Within r2SCAN, a MnCr₂TaO₈(100) slab (Cmmm, orthorhombic) (9.5 Å thick layer) (remark: not the ground state) is found to have a calculated bandgap energy of 0.00 eV.
Within PBEsol, a GdMnO₃(001) slab (Pnma, orthorhombic) (10.6 Å thick layer) (remark: not the ground state) is found to have a calculated bandgap energy of 0.00 eV. In the lab, GdMnO3 (Pnma) shows an optical gap of 1.2 eV (roughly, taken as an indirect gap, at an unstated temperature, from a Tauc plot of absorption, on a sol-gel sample).
a MgSnZn₂O₄(010) slab (Cm, monoclinic) (8.4 Å thick layer) was studied in PBEsol (remark: doubtful: the cells may differ in a second way, such as a distortion that only some of them made, so their differences needn't come from the stated change), where its calculated bandgap energy equals 1.19 eV.
Within optPBE-vdW, SrAgZn₂In (Imm2, orthorhombic) is found to have a calculated bandgap energy of 0.00 eV.
a Mg₅Pt₃(101) slab (I4/mcm, tetragonal) (11.7 Å thick layer) was studied in LDA, where its calculated bandgap energy equals 0.00 eV.
Within PBEsol, a ScSeS(001) slab (C2/m, monoclinic) (15.1 Å thick layer) is found to have a calculated bandgap energy of 0.65 eV.
a LaCrOSe₂(010) slab (C2/m, monoclinic) (7.7 Å thick layer) was studied in HSE06, where its calculated bandgap energy equals 0.51 eV.
Within r2SCAN, RuNi (P3m1, trigonal) is found to have a calculated bandgap energy of 0.00 eV.
Within HSEsol, the (11-20) surface of UBi2O6 (P-3m1) (7.7 Å film) is found to have a calculated bandgap energy of 3.00 eV.
Within mBEEF, a SrTe₂(100) slab (I4/mcm, tetragonal) (3.5 Å thick layer) is found to have a calculated bandgap energy of 1.25 eV.
Within LDA, a sheet of HfZrSeTe3 (Cm) (1 layer) is found to have a calculated bandgap energy of 0.00 eV.
BaYF₅ (Immm, orthorhombic) was studied in HSE06, where its calculated bandgap energy equals 8.32 eV.
Within HISS, PbS₂ (Pnnm, orthorhombic) is found to have a calculated bandgap energy of 1.38 eV.
Within HSE06, Ti₄Nb₃Pt₂ (P3̄m1, trigonal) is found to have a calculated bandgap energy of 0.00 eV.
a TaNb₂(001) slab (I4/mmm, tetragonal) (14.8 Å thick layer) was studied in HSE06, where its calculated bandgap energy equals 0.00 eV.
Within AM05, a thin (010)-oriented layer of Y₂Ni₂Sn (approximately 11 Å thick, with Pt on the outermost Ni sites) is found to have a calculated bandgap energy of 0.00 eV.